First-principles data

According to r2SCAN, VRu4Si3 [Im-3m] has an atomic volume of 12.5 A^3/atom.
According to r2SCAN, La4 N5 Y1 [I4/m] has an atomic volume of 17.9 A^3/atom.
At the r2SCAN level, Hg1 S2 Tb4 [R$\bar{3}$m] shows an atomic volume of 25.2 A^3/atom.
According to PBEsol, Co3In2O8 [C2/m] has an atomic volume of 10.4 A^3/atom.
According to r2SCAN+rVV10, As1 In3 Se2 Te1 [Cm] has an atomic volume of 31.0 A^3/atom.
According to r2SCAN+rVV10, KAgSn [Pnma] has an atomic volume of 26.9 A^3/atom.
According to r2SCAN+rVV10, C4H6ON2S2 [P-1] has an atomic volume of 11.1 A^3/atom. In the lab, it shows a volume of 11.99 Å³/atom (296 K, diffraction).
At the r2SCAN+D4 level, Bi8Te3 [R-3m] shows an atomic volume of 35.4 A^3/atom.
According to r2SCAN+D4, 1T-HfSe2 [P-3m1] has an atomic volume of 25.7 A^3/atom.
According to r2SCAN, SrPbGeO5 [C2/c] has an atomic volume of 14.4 A^3/atom.
At the r2SCAN level, V18Cr18Al18C17 [P-3m1] (no spin) shows an atomic volume of 11.4 A^3/atom.
According to r2SCAN+rVV10, Sb8Te9 [R-3m] has an atomic volume of 32.5 A^3/atom. Measurements on it find a volume of 31.85 Å³/atom (293 K, diffraction).
According to r2SCAN, Fe1 Ti63 [Fmm2] has an atomic volume of 17.2 A^3/atom.
At the r2SCAN level, LiYAg2Sb2 [P-3m1] shows an atomic volume of 22.2 A^3/atom.
At the r2SCANh level, alpha-MnMoO$_{4}$ shows an atomic volume of 14.2 A^3/atom. In the lab, MnMoO4 (C2/m) shows a volume of 14.23 Å³/atom (diffraction).
At the r2SCAN level, Ge2 O48 Si21 Tc1 [P1] shows an atomic volume of 12.8 A^3/atom.